{"compound": "rhombohedral Pb7S4Se3", "space_group": "R-3m, #166", "system": "R-3m-ordered, unlike-pair fraction 14%", "method": "PET-OMat-S (machine-learned potential)", "ΔE_f [eV/atom]": -0.56}
{"compound": "hexagonal Be3In", "space_group": "P-6m2, #187", "system": "lattice fixed to that of Be3Al", "method": "DFT-PBEsol", "remark": "without LO-TO splitting", "top zone-centre optical mode [cm⁻¹]": 691}
{"compound": "monoclinic K6Si2O7", "space_group": "P21/c, #14", "system": "pressurized to 4 GPa", "experiment": "K6Si2O7 (P21/c) at ambient pressure: volume 17.05 Å³/atom (diffraction)", "method": "MACE-MPA-0 (machine-learned potential)", "cell volume per atom [Å³/atom]": 16.3}
{"compound": "trigonal NbPt2S2Te4", "space_group": "P3m1, #156", "system": "(0001) biaxial strain, ε = -1%", "method": "PBE+D3(BJ)", "cell volume per atom [Å³/atom]": 22.4}
{"compound": "Mg2Pb3Se5", "space_group": "I4/mmm", "system": "-1.6% uniaxial strain along [100]", "method": "optB88-vdW", "orientationally averaged effective hole mass (harmonic average) [m_0]": 0.196}
{"compound": "SnGeSSe", "space_group": "Pmc21", "system": "+2% biaxial strain in the (001) plane", "method": "rev-vdW-DF2", "unit-cell parameter a [angstrom]": 3.993, "b-axis length [angstrom]": 4.584, "c [angstrom]": 10.87, "density ρ [g cm⁻³]": 5.049, "average nearest-neighbor distance [angstrom]": 2.580, "shortest Ge–X distance (X in the first shell) [angstrom]": 2.526}
{"compound": "orthorhombic CdZn3S2Te2", "space_group": "Amm2, #38", "system": "Ima2 configuration", "method": "DFT-PBEsol", "cell volume per atom [Å³/atom]": 24.7}
{"compound": "AlB2-type TaB2", "experiment": "volume 8.81 Å³/atom (diffraction)", "method": "DFT-PBE", "cell volume per atom [Å³/atom]": 9.1}